Calculated properties

According to SCAN+rVV10, Mo2GaC MAX phase [P63/mmc] has a volume of 13.1 Å³/atom. Experimentally, TaNi2 (I4/mmm) has a volume of 13.11 Å³/atom (diffraction). At the SOGGA level, C11b TaNi2 shows a volume of 12.7 Å³/atom.